Simulation summary

Q: What does HSE12 give for orthorhombic Ti2AgAl3 (Cmmm, orthorhombic) (remark: without LO-TO splitting)?
A: The highest zone-center phonon is 344 cm-1.

Task: estimate the LDA result for Mg2Si (Fm-3m) (-1.2% uniaxial strain along [001]) (remark: without LO-TO splitting).
Answer: highest zone-center phonon 297 cm-1
Experiment gives unstrained Mg2Si (Fm-3m) a highest zone-centre phonon of 266.9 cm⁻¹ (300 K, infrared-active TO mode).